Computed values

Compound & Symmetry & Case & Functional & Computed energy gap [eV] & experiment \\
\hline
BaSrNb4O12 & P2/m & -1.2% biaxial strain in the (100) plane & BEEF-vdW & 2.84 & unstrained Sr0.5Ba0.5Nb2O6 (tetragonal tungsten bronze, P4bm): band gap 3.26 eV (ceramic, spectroscopic ellipsometry) \\
trigonal lutetium titanium tin nitride Lu3TiSn2N2 & P3m1, No. 156 & - & r2SCAN+SOC & 0.00 & - \\
trigonal Mn2MoS2Se4 & P3m1, No. 156 & - & rVV10 & 0.00 & - \\
hexagonal barium aluminum germanide BaAlGe & P-6m2, No. 187 & - & WC & 0.00 & band gap 0 eV (a metal, no gap) \\
trigonal Ni-Cu compound Ni2Cu7 & P-31m, No. 162 & - & r2SCAN+rVV10 & 0.00 & - \\
monoclinic PdCo2AsTe & P21/m, No. 11 & - & DFT (PBEsol) & 0.00 & - \\
monoclinic TaMo3S7Se & Cm, No. 8 & - & HSE06+D3(BJ) & 0.00 & - \\
trigonal HgAsSb & P3m1, No. 156 & (0001) biaxial strain, ε = +1% & DFT (r2SCAN) & 0.00 & - \\
orthorhombic Ag2HgSiS4 & Pmn21, No. 31 & (001) biaxial strain, ε = -1.5% & hybrid DFT (HSE06) & 1.74 & - \\
hexagonal platinum lead silicide Pt2PbSi2 & P63/mmc, No. 194 & - & hybrid DFT (HSE06) & 0.00 & - \\
monoclinic Ti-V-Mn compound TiV6Mn2 & C2/m, No. 12 & - & DFT (PBEsol) & 0.00 & - \\
monoclinic ordered Al1.5Ga0.5Se3 & Cm, No. 8 & (001) biaxial strain, ε = -1.5% & DFT (PBEsol) & 1.69 & - \\